{"compound": "K3HSe2O8", "space_group": "C2/c", "method": "r2SCAN+rVV10", "incompressibility [GPa]": 31}
{"compound": "Li2PtAl", "space_group": "F-43m", "method": "r²SCAN", "incompressibility [GPa]": 92}
{"compound": "AlGeTe3", "space_group": "R-3", "method": "r2SCAN+rVV10", "incompressibility [GPa]": 29}
{"compound": "AgCuInGaTe4", "space_group": "I-4", "method": "r²SCAN", "incompressibility [GPa]": 48}
{"compound": "MgZr4O9", "space_group": "C2/m", "method": "r²SCAN", "incompressibility [GPa]": 171}
{"compound": "HfZr2N", "space_group": "Cmc21", "method": "r²SCAN", "incompressibility [GPa]": 139}
{"compound": "Sc6Co2Si", "space_group": "Immm", "method": "r²SCAN", "incompressibility [GPa]": 86}
{"compound": "CaLa5Te8", "space_group": "I-4", "method": "r²SCAN", "incompressibility [GPa]": 49}
{"compound": "Re3Ge7", "space_group": "Cmcm", "method": "r²SCAN", "incompressibility [GPa]": 165}
{"compound": "Ba2CuScO4", "space_group": "P4/mmm", "method": "r²SCAN", "incompressibility [GPa]": 97}
{"compound": "chalcopyrite CdSnP2", "method": "r2SCAN+rVV10", "incompressibility [GPa]": 68}
{"compound": "Mg4TiN4", "space_group": "P-1", "method": "r²SCAN", "incompressibility [GPa]": 132}
{"compound": "ZrIn3", "space_group": "I4/mmm", "method": "r²SCAN", "incompressibility [GPa]": 85}
{"compound": "ZrNb2Al4", "space_group": "I4/mmm", "method": "r²SCAN", "incompressibility [GPa]": 137}
{"compound": "WFeB", "space_group": "Pnma", "method": "r²SCAN", "incompressibility [GPa]": 287}
{"compound": "Ti3Al2O", "space_group": "P4132", "method": "r²SCAN", "incompressibility [GPa]": 158}
{"compound": "CaCu6Ge2", "space_group": "P4/mmm", "method": "r²SCAN", "incompressibility [GPa]": 105}
{"compound": "Lu3BC3", "space_group": "Cmcm", "method": "r2SCAN+rVV10", "incompressibility [GPa]": 135}
{"compound": "Ca2SnO4", "space_group": "Pbam", "method": "r²SCAN", "incompressibility [GPa]": 132, "experiment": "bulk modulus = 125 GPa (orthorhombic Pb2PtO4-type, 300 K, high-pressure synchrotron powder XRD)"}
{"compound": "KOCN", "space_group": "Ima2", "method": "r²SCAN", "incompressibility [GPa]": 25}
{"compound": "CaZn2As2", "space_group": "P-3m1", "method": "r²SCAN", "incompressibility [GPa]": 65}